At the Meep, on r2SCAN level, intermetallic Ni<sub>2</sub>PtGa (P4/mmm) shows a wire-grid polarisation extinction ratio for 365 nm light of 24.2 dB and a transmission of the wire grid at 365 nm of 66 %.
At the r2SCAN level, a (11-26)-oriented surface of yttrium iridium silicide Y<sub>2</sub>Ir<sub>3</sub>Si (R-3m) shows a workfunction of 3.64 eV.
At the r2SCAN level, tetragonal yttrium disilicide shows a formation energy of -0.57 eV per atom.
According to r2SCAN, intermetallic MgPt<sub>2</sub>Zn<sub>4</sub> (P4<sub>2</sub>/mnm) has a volumetric mass density of 10.12 g/cm3, an energy relative to the most stable decomposition products of 83 meV atom⁻¹, an E<sub>coh</sub> per atom of 3.17 eV per atom and a N(E<sub>F</sub>) of 0.38 per eV per atom.
At the HSE06 level, the bismuth cadmium selenide Bi<sub>4</sub>CdSe<sub>7</sub> (C2/m) shows a calculated band-gap energy of 1.26 eV.
At the PBEsol, with the gap widened to HSE06's level, spinel CdSc<sub>2</sub>Se<sub>4</sub> shows an ε<sub>∞</sub> (scissor-corrected to the HSE06 gap) of 7.4 and a total (electronic + ionic) dielectric constant with the gap shifted to that of HSE06 of 17.1.
According to HSE06 with spin-orbit coupling where it matters, at 300 K, the zinc indium telluride Zn<sub>5</sub>In<sub>2</sub>Te<sub>8</sub> (I-4m2) has a density of states effective mass for electrons m<sub>de</sub> with the HSE06 hybrid functional of 0.18 m_e.
According to r2SCAN, the potassium lead selenide KPb<sub>4</sub>Se<sub>5</sub> (C2/m) has a root-mean-square Fermi speed ⟨v_F²⟩^(1/2) of 2.34 10⁵ m/s.
According to r2SCAN, the zirconium selenide Zr<sub>2</sub>Se (Pnnm) has a CIELAB a* − b* of -3.1.
According to r2SCAN, a (110)-oriented surface of scandium niobium carbide ScNb<sub>4</sub>C<sub>4</sub> (I4/m) has a surface energy γ of 2.36 J/m^2.
At the PBEsol, quasi-harmonic to first order level, Zr6Ru7Al16 (Fm-3m) shows a direction-averaged linear CTE at 300 K from PBEsol of 9.1 10⁻⁶/K, a linear thermal expansivity α averaged from 300 K to 1000 K using the PBEsol functional of 9.8 10⁻⁶/K, an average Grüneisen parameter at 300 K (PBEsol) of 1.75 and a thermal pressure coefficient αK_T at 300 K (PBEsol) of 4.18 MPa/K.
According to r2SCAN, MgBe2Se3 (Cmc21) has an average sound velocity v<sub>m</sub> of 3.37 km/s, a max. P-wave velocity V<sub>P</sub> over all directions of 5.63 km/s, a minimum sound velocity over all directions of 2.81 km/s, an acoustic impedance Z (polycrystal) of 21.2 MRayl and a minimum lattice thermal conductivity at 300 K (Cahill model) of 0.79 W/(m K).
According to r2SCAN, InAl3N4 (Cm) has a largest principal value of the lattice thermal conductivity tensor at 300 K calculated with the r²SCAN functional of 109.28 W/(m K).
At the r2SCAN+U level, spinel disodium tungstate (temperature: 600, carriers: electrons, doping: 19) shows an effective POP energy of 50 meV and a longitudinal elastic modulus (AMSET input) of 105 GPa.
At the DD-RSH-CAM with spin-orbit coupling level, tetragonal Cu₂MgSiTe₄ (I-42m, tetragonal) shows a calculated excess of the smallest direct bandgap over the fundamental bandgap at the DD-RSH-CAM level of 0.11 eV.
According to derived from AMSET without the carriers' screening of phonons (r2SCAN's bands fitted to HSE06's, with spin-orbit coupling), and from the phonons' Boltzmann equation (r2SCAN), the copper indium tin sulfide CuInSnS<sub>4</sub> (Imma) has a p-type zT_max at 600 K with κ<sub>lat</sub> extrapolated from 300 K of 0.605.
At the a fit to the RPA's screening (on r2SCAN's bands) level, ferroelectric LN (R3c) shows an inverse screening length μ of 1.40 Å⁻¹.
At the r2SCAN level, the intermetallic Y<sub>3</sub>Ru<sub>2</sub>Ga<sub>9</sub> (001) surface (Immm) shows a workfunction of 3.66 eV.
At the r2SCAN+rVV10 level, the calcium titanium nitride Ca<sub>4</sub>TiN<sub>4</sub> (P-1) shows a magnetic moment per atom of 0.00 Bohr magnetons per atom.
When MnTa2O6 (Pbcn) is measured, the volume is 11.71 Å³/atom (diffraction). At the r2SCAN level, MnTa2O6 (P42/mnm) shows an atomic volume of 11.8 A^3/atom.
According to HSE06, rosiaite-type strontium metaantimonate has a calculated smallest direct band-gap energy E<sub>g</sub>,dir of 5.13 eV, a volumetric mass density of 5.43 g/cm3 and an energy relative to the most stable decomposition products of -127 meV atom⁻¹.
According to r2SCAN+U, the calcium vanadium oxide Ca<sub>2</sub>VO<sub>3</sub> (C2/m) has a magnetic moment per atom of 0.00 Bohr magnetons per atom.
At the r2SCAN level, the manganese rhodium sulfide Mn<sub>4</sub>RhS<sub>8</sub> (C2/m) (remark: without scattering by electrons or spins) shows an aa component of the lattice thermal conductivity tensor at 300 K (BTE with r2SCAN force constants) of 5.15 W/(m K), a phonon thermal conductivity along b at 300 K from r²SCAN Boltzmann transport calculations of 6.58 W/(m K), a c-axis phonon thermal conductivity κ<sub>ph</sub> at T = 300 K (Boltzmann transport equation, r²SCAN meta-GGA) of 5.30 W/(m K), an isotopically pure average lattice thermal conductivity at 300 K (r2SCAN, BTE) of 5.43 W/(m K) and a phonon thermal conductivity κ<sub>ph</sub> in the direction where it is highest, from the Boltzmann equation with r2SCAN at 300 K of 6.58 W/(m K).
Measurements on BaTa2O6 (hexagonal, P6/mmm) find a density of 7.65 g/cm³ (experimental density). According to r2SCAN, BaTa<sub>2</sub>O<sub>6</sub> (barium metatantalate) (Pbam) has a volumetric mass density of 7.93 g/cm3, an energy relative to the most stable decomposition products of -47 meV atom⁻¹ and an E<sub>coh</sub> per atom of 7.17 eV per atom.